First-principles data

Task: estimate the HSE result for MnPt₃Ni₁₂ (#123).
Answer: net magnetic moment 1.0 μB per atom

Q: What does r²SCAN give for RbCrVCl₆ (#163) (+1% isotropic strain within the (0001) plane)?
A: The net magnetic moment is 0.7 μB per atom.

Q: What does GGA-PBEsol give for CrCo₂Zn₃ (#65)?
A: The net magnetic moment is 0.8 μB per atom.

Q: What does GGA-PBEsol give for Zr2TiCu3 (P4/mmm)?
A: The net magnetic moment is 0.0 μB per atom.

Q: What does MS-B86bl give for TiVS4 (P-3m1) (on the lattice of HfVS4)?
A: The net magnetic moment is 0.2 μB per atom.

Q: What does DFT-LDA give for MnRhCoGe (#216) (-1% axial strain in the [111] direction)?
A: The net magnetic moment is 1.2 μB per atom.
When MnRhCoGe (LiMgPdSn-type (Y-type) cubic Heusler, F-43m) is measured, the saturation moment per atom is 1.225 μB (5 K, vibrating sample magnetometry up to 50 kOe).

Task: estimate the TM result for Ti₂FeIr₂PdAl₂ (#115).
Answer: net magnetic moment 0.1 μB per atom

Q: What does DFT-LDA give for Co₆N (#162)?
A: The net magnetic moment is 1.0 μB per atom.

Task: estimate the rev-vdW-DF2 result for W₂MoVTe₈ (#156) (-1.5% isotropic strain within the (0001) plane).
Answer: net magnetic moment 0.1 μB per atom

Q: What does r²SCAN give for MnCo2InN (P4/mmm) (+1.6% uniaxial strain along [001])?
A: The net magnetic moment is 1.1 μB per atom.

Task: estimate the GGA-PBEsol result for Gd₃Pb₇ (#65).
Answer: net magnetic moment 2.1 μB per atom

Task: estimate the DFT-LDA result for CrGa (#227) (at the lattice parameters of CrAl).
Answer: net magnetic moment 0.0 μB per atom

Q: What does HSE give for GdAlH₆ (#166) (at the lattice parameters of PrAlH₆)?
A: The net magnetic moment is 0.9 μB per atom.

Q: What does PBEsol+SOC give for PuNTe (#129) ((001) biaxial strain, ε∥ = +3%, ε⊥ = 0)?
A: The net magnetic moment is 1.0 μB per atom.

Q: What does GGA-PBEsol give for CaInVF₆ (#149)?
A: The net magnetic moment is 0.2 μB per atom.

Task: estimate the HLE17 result for MnFe8Pt (Cmmm).
Answer: net magnetic moment 2.6 μB per atom

Task: estimate the PBEsol+U result for FeTaNbO₆ (#8) (magnetic moments in a 120° spiral).
Answer: net magnetic moment 0.0 μB per atom

Task: estimate the GGA-PBEsol result for YMn₂Sn₂ (#139) (remark: not the ground state).
Answer: net magnetic moment 0.9 μB per atom

Q: What does PBEsol+SOC give for Ce₂AgAuSi₂ (#156)?
A: The net magnetic moment is 0.3 μB per atom.

Q: What does GGA-PBEsol give for NiAg₃ (#129)?
A: The net magnetic moment is 0.1 μB per atom.

Q: What does r²SCAN give for BaCaCo2O8 (C2)?
A: The net magnetic moment is 0.2 μB per atom.

Q: What does PBEsol+SOC give for Eu₂O₂Te (#164)?
A: The net magnetic moment is 2.5 μB per atom.

Task: estimate the HSE result for Fe₃CoMn₂ (#12) ((001) biaxial strain, ε∥ = +1.6%, ε⊥ = 0).
Answer: net magnetic moment 2.9 μB per atom

Q: What does HSE give for MnCo2Ge (Fm-3m) (-1.5% biaxial strain in the (001) plane)?
A: The net magnetic moment is 1.3 μB per atom.
Experimentally, unstrained MnCo2Ge (L21, Fm-3m) has a saturation moment per atom of 1.28 μB (spontaneous magnetisation at 4.2 or 5 K).

Task: estimate the GGA-PBEsol result for Fe3Ge (Pm-3m) (-1% uniaxial strain along [001]).
Answer: net magnetic moment 1.6 μB per atom
As measured, unstrained Fe3Ge (cubic, Pm-3m) has a saturation moment per atom of 1.65 μB.

Task: estimate the optB86b-vdW result for Sc₂FeVO₆ (#146).
Answer: net magnetic moment 0.5 μB per atom

Q: What does vdW-DF-C09 give for KCoSe₂ (#15) (remark: not the ground state)?
A: The net magnetic moment is 0.0 μB per atom.

Q: What does LDA (VWN) give for HfFeRhIn (#216) (at the lattice parameters of HfFeRhAl)?
A: The net magnetic moment is 0.0 μB per atom.

Task: estimate the DFT-LDA result for PtNO2F6 (Cmmm) (at 6 GPa).
Answer: net magnetic moment 0.0 μB per atom

Task: estimate the r²SCAN+rVV10 result for MnZnB (#65).
Answer: net magnetic moment 0.4 μB per atom

Q: What does HSE03 give for MnIn₂S₂Se₂ (#5) (↑↑ spin arrangement)?
A: The net magnetic moment is 0.7 μB per atom.

Task: estimate the TM result for HfVS4 (C2/m) (on the lattice of HfSnS4).
Answer: net magnetic moment 0.2 μB per atom